In3GaO6 [R3], -1.5% biaxial strain in the (0001) plane
functional: PBEsol
strain energy: 6.264 meV per atom
mean in-plane normal stress in the tension-positive convention: -5.337 GPa

ScAs [Fm-3m], on the lattice of ScSb
functional: PBEsol
density of states at the Fermi energy: 0.136 states/eV per atom
polycrystalline shear modulus in the Voigt-Reuss-Hill approximation: 32.36 GPa
aggregate Young's modulus Y (VRH): 74.13 GPa
elastic stiffness coefficient c11: 68.88 GPa
elastic stiffness coefficient c12: 17.84 GPa
elastic stiffness coefficient c44: 37.92 GPa

rhombohedral NaNbO3 [R3c]
functional: PBEsol
cell length a: 5.489 angstrom
unit-cell parameter c: 13.70 angstrom
D_calc: 4.567 g/cm3
avg. NN distance r_NN: 1.998 angstrom
expt.: a = 5.486, c = 13.73 Å (84 K, diffraction); NaNbO3 (lueshite, Pbcm): density 4.44 g/cm³

MgSb2O5 [Cmcm]
functional: PBEsol
D_calc: 5.151 g/cm3
avg. NN distance r_NN: 2.052 angstrom
cell length a: 4.110 angstrom
unit cell dimension b: 10.21 angstrom
unit-cell parameter c: 10.69 angstrom
average distance from the Sb site to its 6 nearest neighbors: 2.156 angstrom